Computed values

Crystal & Space group & Case & Theory & Remark & Result & measured \\
\hline
CaNi$_{2}$Si (calcium nickel silicide) & #194 & (10$\bar{1}$0)-oriented surface, 3.4 Å thick & PBE & doubtful: it includes the strain energy of another functional's geometry & surface energy γ 1.65 J/m2 & - \\
CaSnF$_{2}$I$_{2}$ & #99 & nanosheet, 2 monolayers & rev-vdW-DF2 & - & mean nearest-neighbour (NN) spacing 2.708 Å; thickness between the outermost atoms 15.10 Å; average interlayer spacing 9.090 Å & - \\
Ag$_{3}$Pt intermetallic & #221 & - & PBE & doubtful: it includes the strain energy of another functional's geometry & formation energy from the elements 0.03 eV/atom & - \\
RhCo intermetallic & #166 & (10$\bar{1}$0)-oriented surface, 3.8 Å thick & PBEsol & - & surface energy γ 2.65 J/m2 & - \\
cubic perovskite STO & - & Bi$_\text{Ti}$ defect, 1 in every 8 substituted & LAK & - & computed largest gap near E$_{F}$ 0.901 eV; computed energy separation between the highest filled and lowest empty states 0.000 eV & undoped SrTiO3 (perovskite, Pm-3m): band gap = 3.3 eV \\
Mg6SeSTe4 & Cm & - & PBEsol & doubtful & conduction-band effective mass 0.24 m0 & - \\
Ba$_{2}$LiInO$_{4}$ (barium lithium indium oxide) & #123 & - & PBE & - & computed largest gap near E$_{F}$ 1.243 eV; computed energy separation between the highest filled and lowest empty states 1.243 eV & - \\
In$_{3}$Ga$_{3}$AsP$_{5}$ & #8 & - & r2SCAN & - & conduction-band effective mass 0.10 m0 & - \\
hcp Au & P63/mmc & neutral Au vacancy, 36-atom cell & PBE & - & avg. 1NN radial relaxation around the defect (+ outward, − inward) -0.053 Å; max. displacement of host atoms 0.063 Å & - \\
yttrium scandate (010) surface & #11 & 7.5 Å thick & WC & - & computed direct band gap 3.483 eV & - \\
Mg$_{2}$ZnO$_{3}$ (magnesium zinc oxide) & #12 & neutral v$_\text{Zn}$ defect, 36-atom host supercell & PBE & - & avg. 1NN radial relaxation around the defect (+ outward, − inward) 0.114 Å; max. displacement of host atoms 0.129 Å & - \\
β-gallium(III) oxide & #12 & - & RPBE & doubtful: it includes the strain energy of another functional's geometry & formation energy from the elements -1.68 eV/atom & formation enthalpy = -1089.1 kJ/mol, or -2.2576 eV/atom (monoclinic, 298 K) \\